DFT results

| Formula | Symmetry | Case | Functional | Remark | Result | experimental value |
|---|---|---|---|---|---|---|
| InGaAlP3 | P3m1 | - | PBEsol | - | density 3.844 g/cm³; mean distance to the nearest neighbour 2.386 Å; lattice constant a 3.952 Å; lattice constant c 9.722 Å; mean distance from the P site to its 4 nearest neighbours 2.425 Å | - |
| Cr3SiO8 | Pmmm | - | PET-OMat-S (machine-learned potential) | - | volume 9.5 Å³ per atom | - |
| ZrS₂ | - | isolated sheet | HSEsol | - | ionization potential 7.08 eV | - |
| SrYMg₄ | P6₃mc, No. 186 | - | PET-OMat-S (machine-learned potential) | - | bulk modulus 33 GPa | - |
| Zr₃Si₃N₈ | Imm2, No. 44 | - | PET-MAD-S 1.6 (machine-learned potential) | - | volume 11.7 Å³ per atom | - |
| CsAgF₃ perovskite | I4/mcm, No. 140 | biaxially strained by +3% in the (001) plane | MACE-MPA-0 (machine-learned potential) | - | volume 19.4 Å³ per atom | unstrained CsAgF3 (I4/mcm): volume 17.94 Å³/atom (diffraction) |
| cubic Na3SbSe4 | I-43m | - | HSE06@PBE | - | calculated smallest direct gap 1.997 eV | - |
| RbHgMnF₆ | Imma, No. 74 | - | r2SCAN | - | net magnetic moment 0.00 μB per atom | - |
| MgGeN₂ | R-3m, No. 166 | - | PBEsol | - | elastic constant C13 54.90 GPa; elastic constant C33 435.5 GPa; elastic constant C44 131.4 GPa; Poisson's ratio (Hill average) 0.194; longitudinal speed of sound in a polycrystal 8.570 km/s; transverse speed of sound in a polycrystal 5.278 km/s | - |
| RbCd₂AsTe | I-4m2, No. 119 | - | PET-OMAD-S (machine-learned potential) | - | formation energy -0.27 eV per atom | - |
| ordered AlAs₀.₅P₀.₅ | P3m1, No. 156 | - | GW (G0W0@PBE) | - | calculated smallest direct gap 2.675 eV | - |
| rock salt SrS | Fm-3m, No. 225 | - | PBEsol | - | density 3.739 g/cm³; mean distance to the nearest neighbour 2.984 Å; lattice constant a 5.968 Å; mean distance from the S site to its 6 nearest neighbours 2.984 Å | density 3.7 g/cm³ (cubic, 288 K), a = 6.02 Å (cubic) |
| Li2SrSnS4 | I-42m | - | r2SCAN | - | static dielectric constant 9.9 | - |
| ordered Si₀.₅Ge₀.₂₅Sn₀.₂₅ | R3m, No. 160 | -1.5% axial strain in the [11-20] direction | PBEsol | - | density of states within about 0.2 eV of the Fermi level 0.075 states/eV per atom; energy relative to the unstrained cell 1.781 meV/atom; uniaxial stress, positive in tension -1.482 GPa | - |
| α-CsCl | Pm-3m, No. 221 | biaxially strained by +0.75% in the (001) plane | PBEsol | without LO-TO splitting | highest zone-center phonon frequency 90 cm⁻¹ | CsCl (Pm-3m): highest zone-centre phonon 101 cm⁻¹ (film, far-infrared transmission) |
| Si₂CO₆ | C222, No. 21 | - | revPBE | - | mean electron effective mass 0.63 electron masses | - |